Simulation summary

(110)-oriented chalcopyrite magnesium silicon phosphide surface, 8.1 Å thick
functional: HSE06@PBE
calculated lowest direct bandgap: 1.841 eV
observed: bulk MgSiP2 (chalcopyrite, I-42d): band gap 2.34 eV (UV-vis-NIR transmittance)

LiNbO2 in P63/mmc, (11-20) surface, 7.3 Å film
functional: PBE
calculated lowest direct bandgap: 0.372 eV